Mn5Fe3 (Cmmm)
functional: DFT-PBEsol
remark: doubtful
unit-cell parameter a: 6.929 Å
lattice parameter b: 6.936 Å
unit-cell edge length c: 3.469 Å

PbSb2O6-type manganese antimonate
functional: DFT-HSE06
unit-cell parameter a: 5.205 Å
unit-cell edge length c: 4.687 Å
experiment: a = 5.207, c = 4.663 Å (298 K, diffraction)

CaF2-type platinum dialuminide, Pt-site Sb, 1 in 16
functional: DFT-r2SCAN
unit-cell parameter a: 5.938 Å
mean distance between the dopant and its 8 nearest neighbours: 2.809 Å
volume change per atom: 1.723 %

FeC6Sn2N6 (P-3)
functional: r2SCAN+D3(BJ)
unit-cell parameter a: 7.184 Å
unit-cell edge length c: 5.259 Å
density: 3.174 g/cm3
avg. NN distance rNN: 1.356 Å
average layer spacing d_avg: 5.259 Å
experiment: a = 7.181, c = 5.364 Å (Rietveld refinement of X-ray and neutron powder diffraction)

Al1 B2 N2 P1 (I-4m2), Al-site Sn, 11.1% Sn
functional: DFT-r2SCAN
unit-cell parameter a: 3.008 Å
unit-cell edge length c: 12.67 Å
mean distance between the dopant and its 4 nearest neighbours: 2.015 Å
volume change per atom: 2.020 %

Ca1 Co2 P2 (I4/mmm)
functional: DFT-PBEsol
unit-cell parameter a: 3.796 Å
unit-cell edge length c: 9.424 Å
density: 5.378 g/cm3
avg. NN distance rNN: 2.358 Å
minimum interatomic distance: 2.210 Å
experiment: a = 3.858, c = 9.593 Å

Au1 Ca1 P1 (P6_3/mmc), P-site Sb, 1 in 8
functional: DFT-r2SCAN
unit-cell parameter a: 4.313 Å
unit-cell edge length c: 8.002 Å
mean distance between the dopant and its 3 nearest neighbours: 2.661 Å
volume change per atom: 3.059 %

In2 Ir2 Pd1 Ti3 Zn1 (Amm2)
functional: DFT-r2SCAN
unit-cell parameter a: 3.051 Å
lattice parameter b: 12.96 Å
unit-cell edge length c: 7.501 Å
density: 10.41 g/cm3
avg. NN distance rNN: 2.621 Å
mean bond length at the Ti site for 13-fold coordination: 2.926 Å